Benchmark for hexagonal ZnS

Bulk modulus: calculated: PBEsol 78.91 GPa; PET-MAD-S 1.6 (machine-learned potential) 75.47 GPa; HSE06+D3 81.7 GPa; PBE0 75.7 GPa; r²SCAN 78 GPa; SevenNet-0 (machine-learned potential) 69.8 GPa; MACE-MPA-0 (machine-learned potential) 68.37 GPa; PBE 69.2 GPa; optB86b-vdW 73.8 GPa; HSE06 74.7 GPa; AM05 75.27 GPa; r²SCAN+rVV10 81 GPa; LDA 86.52 GPa; Stillinger-Weber (force field) 79.54 GPa | expt.: 76.4 GPa (single crystal); 76 GPa (single crystal); 80 GPa (energy-dispersive x-ray diffraction in a diamond anvil cell)
Lattice constant c: calculated: HSE06 6.278 Å; SCAN 6.227 Å; vdW-DF2 6.469 Å; r²SCAN 6.245 Å; rev-vdW-DF2 6.272 Å; RPBE 6.379 Å; r²SCANh 6.243 Å; LDA 6.141 Å; PBE 6.307 Å; r²SCAN+rVV10 6.223 Å; vdW-DF-cx 6.233 Å; PBEsol 6.211 Å; OFR2 6.214 Å; PBE0 6.271 Å | expt.: 6.26 Å (wurtzite 2H, synthetic); 6.25 Å (wurtzite); 6.238 Å (wurtzite); 6.257 Å (wurtzite)
Volume: calculated: LDA 18.67 Å³/atom; HSE06 19.98 Å³/atom; r²SCAN 19.57 Å³/atom; PET-OMat-S (machine-learned potential) 20.23 Å³/atom; WC 19.63 Å³/atom; OFR2 19.29 Å³/atom; revPBE+D3 19.66 Å³/atom; LAK 20.37 Å³/atom; r²SCAN-L 19.67 Å³/atom; PBE 20.2 Å³/atom; Stillinger-Weber (force field) 19.75 Å³/atom; r²SCAN+D4 19.37 Å³/atom; PBE+D3 19.5 Å³/atom; CHGNet 0.3.0 (machine-learned potential) 20.28 Å³/atom | expt.: 19.81 Å³/atom (diffraction)
Young's modulus: calculated: PBE 84.31 GPa; vdW-DF3-opt2 85.1 GPa; PBEsol+D3(BJ) 80.05 GPa; HSE06 88.74 GPa; WC 85.7 GPa; MACE-MPA-0+D3(BJ) (machine-learned potential) 80.64 GPa; r²SCAN 92 GPa; PBE0 89.6 GPa; r²SCAN0 93.2 GPa; HSE06+D3 90 GPa; AM05 90.11 GPa; PBEsol 88.96 GPa; RPBE 80.7 GPa; optB88-vdW 83.5 GPa | expt.: 87.3 GPa (single crystal)
C13: calculated: PET-OMat-S (machine-learned potential) 41.34 GPa; MACE-MPA-0+D3(BJ) (machine-learned potential) 45.16 GPa; LAK 40.7 GPa; PBE+D3(BJ) 44.49 GPa; AM05 43.18 GPa; HSE06 43.12 GPa; vdW-DF2 29.9 GPa; PBEsol 46.74 GPa; rVV10 39 GPa; LDA 51.76 GPa; PBE 38.65 GPa; WC 45.23 GPa; r²SCAN 44.84 GPa; PBE0 44.1 GPa | expt.: 46 GPa (single crystal, ultrasonic); 50.9 GPa
C33: calculated: B3LYP 136 GPa; vdW-DF-cx 145 GPa; r²SCAN 152 GPa; LDA 164.7 GPa; r²SCAN0 154 GPa; AM05 146.4 GPa; PBE 136 GPa; PBE0 145 GPa; WC 141.8 GPa; BEEF-vdW 132 GPa; optB88-vdW 139 GPa; PBE+D3(BJ) 147.1 GPa; PBEsol 150.4 GPa; r²SCAN+D3 156 GPa | expt.: 138 GPa (single crystal, ultrasonic); 140 GPa (single crystal, ultrasonic); 140.8 GPa
C44: calculated: B3LYP 29.6 GPa; CHGNet 0.3.0 (machine-learned potential) 17.5 GPa; PBEsol+D3(BJ) 26.06 GPa; HSE06 29 GPa; r²SCAN+D3 29.5 GPa; BLYP 27.5 GPa; LDA 30.55 GPa; PBE0 29.3 GPa; r²SCAN+rVV10 29 GPa; optB86b-vdW 26.8 GPa; RPBE 26.9 GPa; PBEsol 28.33 GPa; PBE 27.54 GPa; r²SCAN 29.6 GPa | expt.: 28.6 GPa
C12: calculated: PBE0 56.4 GPa; r²SCAN+D3 61.9 GPa; BLYP 42.5 GPa; r²SCAN 58.8 GPa; WC 52.43 GPa; CHGNet 0.3.0 (machine-learned potential) 48.29 GPa; PBE 51.2 GPa; vdW-DF2 42.3 GPa; PBEsol 60.1 GPa; HSE06 55.6 GPa; MS2 61.6 GPa; MACE-MPA-0+D3(BJ) (machine-learned potential) 64.49 GPa; LDA 65.82 GPa; PBE+D3(BJ) 58.67 GPa | expt.: 60 GPa (wurtzite (2H), single crystal, 298 K)
Band gap: calculated: LC-ωPBE, on the r²SCAN structure 8.35 eV; r²SCANh, on the r²SCAN structure 3.45 eV; GW (G₀W₀@r²SCAN) 3.76 eV; G0W0 with spin-orbit coupling 3.75 eV; GW (G₀W₀@LDA) 3.46 eV; HSE06 3.44 eV; GW (G₀W₀@PBEsol) 3.40 eV; PBE0 4.03 eV; GW (G₀W₀@PBE) 3.41 eV; DSH 4.00 eV; PBE+D3(BJ) 2.19 eV; mBJ 3.81 eV; LDA 2.12 eV; PBE 2.08 eV | expt.: 3.91 eV (2H, 2 K, gap at Gamma); 3.89 eV (2H); 3.87 eV
Electron mass: calculated: WC 0.168 m_e; PBEsol+D3 0.177 m_e; HSE06 0.198 m_e; BLYP+U 0.163 m_e; mBJ 0.27 m_e; PBE 0.173 m_e; rev-vdW-DF2 0.176 m_e; PBEsol 0.171 m_e; r²SCAN 0.199 m_e; LDA 0.167 m_e; PW91 0.177 m_e; PBE+D3 0.178 m_e; HISS 0.212 m_e; revPBE+D3(BJ) 0.183 m_e | expt.: 0.28 m_e (experimental value quoted from Madelung's 1992 compilation)